First-principles data

formula; space group; system; method; remark; average volume per atom [Å3/atom]; expt.
Nb₅Ta₂; R3̄m, No. 166; -; DFT (PBEsol); -; 17.6; -
ScSbNi₂O₆; R3, No. 146; -; SevenNet-l3i5 (machine-learned potential); not the ground state; 11.2; -
C54 TiGe₂; -; -; r2SCAN+SOC; -; 15.8; volume = 15.97 Å³/atom (diffraction)
Al; I4/mmm, No. 139; -; PET-MAD-S 1.6 (machine-learned potential); -; 16.5; Al (Fm-3m): volume = 16.60 Å³/atom (diffraction)
wurtzite CdO; -; -; HISS+SOC; -; 16.0; CdO (Fm-3m): volume = 12.94 Å³/atom (diffraction)
Tl₂H₂I₃Br; Fmm2, No. 42; under biaxial strain of +1% in the (001) plane; DFT (r2SCAN); -; 33.2; -
ZnMg₂O₃; P4/nmm, No. 129; -; rigid-ion Morse (force field); -; 9.4; -
MgYSn2; P4/mmm; -; hybrid DFT (HSE06); -; 24.6; -
hexagonal GaP; -; 0.5 GPa; PBEsol+D4; -; 19.6; GaP (F-43m) at ambient pressure: volume = 20.24 Å³/atom (diffraction)
Al₃InAsSb₃; Cm, No. 8; under biaxial strain of +1% in the (001) plane; hybrid DFT (HSE06); -; 29.2; -
IrScLiAs; F4̄3m, No. 216; -; MACE-MPA-0 (machine-learned potential); -; 15.2; -
SnGe₂Si₂; Imm2, No. 44; -; DFT (LDA); -; 22.9; -
Rb3NaCuI5; Imm2; -; DFT (r2SCAN); -; 39.6; -
Ga₄Pt₃Ca; P4/mmm, No. 123; -; hybrid DFT (HSE06); -; 18.6; -
WInAl2; I4/mmm; -; hybrid DFT (HSE06); -; 16.6; -
CuAgRb₂Te₂; P6̄m2, No. 187; -; DFT (PBEsol); -; 31.9; -
CdCa₄Ba; P4/mmm, No. 123; under biaxial strain of +3% in the (001) plane; r2SCAN+D3(BJ)+SOC; -; 41.0; -
Al₂BaSe₄; I4/m, No. 87; -; MACE-MPA-0 (machine-learned potential); -; 29.4; -
SnCdAgNaS₄; I4̄, No. 82; -; vdW-DF3-opt2; -; 25.4; -
SnSe; Fmm2; at 2 GPa; DFT (LDA); -; 25.3; SnSe (Fm-3m) at ambient pressure: volume = 27.27 Å³/atom (diffraction)
CaCs₂Se₂; Ibam, No. 72; -; DFT (PBEsol); -; 40.4; -
MgSn2As2; Cmc21; -; DFT (PBEsol); -; 24.1; -
Mn2AlSi; Immm; -; DFT (PBEsol); -; 11.9; -
PdRb₂H₆; Fm3̄m, No. 225; -; r2SCAN+D3(BJ)-ATM; -; 16.8; -